Simulation summary

DFT-HSE06 gives the (100) surface of Ag2CuInS4 (I-4) (14.0 Å film) (remark: doubtful: it includes the strain energy of another functional's geometry) a surface energy of 0.11 J/m².
WC predicts that Ba_K (8-fold site) in K2P3 (Fddd, orthorhombic) (1 of 16 replaced) (remark: doubtful: it includes the strain energy of another functional's geometry) has a substitution energy of -0.67 eV.
r2SCAN+rVV10 predicts that Al4CoNi2 (R-3m, rhombohedral) has a density of states within about 0.2 eV of the Fermi level of 0.216 states/eV per atom.
DFT-PBEsol gives Zr substituting for Bi in Cu3BiSe4 (I-42m) (1 in 4) a substitution energy of -2.31 eV.
OFR2 gives AgRuSc4 (P4/mmm, tetragonal) a density of states within about 0.4 eV of the Fermi level of 1.157 states/eV per atom.
r2SCAN+D3(BJ) predicts that a sheet of GaAlSe3 (C2/m) (1 layer) has a cleavage energy of 0.30 J/m².
DFT (LDA) predicts that Ca4GeTe5 (I4, tetragonal) has a computed band gap of 1.44 eV.
PET-OMAD-S (machine-learned potential) gives BeGeN2 (I-42d) (remark: without LO-TO splitting) a highest zone-center phonon of 760 cm⁻¹.
MS-PBEl predicts that CdPbSe4Sn2 (C2/m, monoclinic) has a volume of 27.1 Å³ per atom.
DFT-PBEsol gives a (100) film of WIr3 (about 9 Å thick ({0001} on the underlying hexagonal axes), with Rh for the outermost Ir) a density of states within about 0.2 eV of the Fermi level of 0.989 states/eV per atom.
DFT-HSE06 predicts that Rb2GeClIBr2 (Immm) has an electron effective mass of 0.14 electron masses.
Experimentally, undoped CdSe6Zn5 (alloy, F-43m) has a band gap of 2.43 eV (295 K, free-exciton photoluminescence). TM gives Te_Se (site 1 of 6) in CdSe6Zn5 (Cm, monoclinic) (1 of 18 replaced) a computed widest gap near the Fermi level of 1.323 eV and a computed gap between filled and empty levels of 1.323 eV.